Compound; Space group; Functional; Result; expt.
RhIrIn2; #123; r2SCAN; cell volume per atom 16.6 Å3/atom; -
LaGa2Al; #63; r2SCAN; "La 5d orbital occupancy per atom 2.3; occupied La 5d band center relative to the Fermi level -2.02 eV; La 4f orbital occupancy per atom 0.1; occupied La 4f band center relative to the Fermi level -1.35 eV; Ga 4s orbital occupancy per atom 1.1; occupied Ga 4s band center relative to the Fermi level -5.88 eV"; -
CaScMg2; P4/mmm; r2SCAN; density of states at the Fermi level 0.73 per eV per atom; -
TiV5Mn6; Cmmm; r2SCAN; magnetic moment on the titanium atom -0.93 μ_B; -
CuAu-ordered In0.5Ga0.5P; #115; HSE06; "calculated minimum vertical gap between the valence and conduction bands 1.76 eV; calculated band gap in the presence of spin-orbit coupling 1.73 eV"; "In0.5Ga0.5P (phase not stated): band gap 1.83 eV (p-type); In0.5Ga0.5P (alloy, F-43m): band gap 1.9 eV (295 K)"
Co2NiGa4; #139; r2SCAN; maximum ρλ over the transport axes 14.0 ×10⁻¹⁶ Ω m²; -
RbAl2F7; #10; r2SCAN; energy offset between the first and second valence bands 0.00 eV; -
YNiGa2Al2; #63; r2SCAN; "Y 4d orbital occupancy per atom 2.3; occupied Y 4d band center relative to the Fermi level -2.59 eV; Ni 3d orbital occupancy per atom 8.9; occupied Ni 3d band center relative to the Fermi level -2.58 eV; Ga 4s orbital occupancy per atom 1.1; occupied Ga 4s band center relative to the Fermi level -6.21 eV"; -
Ti2Mo3Si4; #14; r2SCAN; "d_NN(Si–Si) 2.41 angstrom; nearest-neighbour Mo–Si distance 2.43 angstrom; nearest-neighbour Ti–Si distance 2.60 angstrom"; -
piemontite (Ca2MnAl2Si3O12(OH)); -; r2SCAN+U; "magnitude of C_Q(H) 0.261 MHz; highest pure quadrupole resonance frequency of hydrogen 0.198 MHz"; -
CuAu5Al4; #71; r2SCAN; "400–700 nm absorption cross section per volume of a sphere in water in the small-particle limit 16 μm²/μm³; 700–1350 nm absorption cross section per volume of a sphere in water in the small-particle limit 3.8 μm²/μm³"; -
Ti2CoCu; P4/mmm; r2SCAN; "V_zz at the Ti nucleus 0.00 ×10²¹ V/m²; V_zz at the Co nucleus -0.01 ×10²¹ V/m²; V_zz at the Cu nucleus 0.20 ×10²¹ V/m²; electric field gradient asymmetry η at the copper nucleus 0.00; magnitude of C_Q(Cu) 1.04 MHz; highest pure quadrupole resonance frequency of copper 0.519 MHz"; -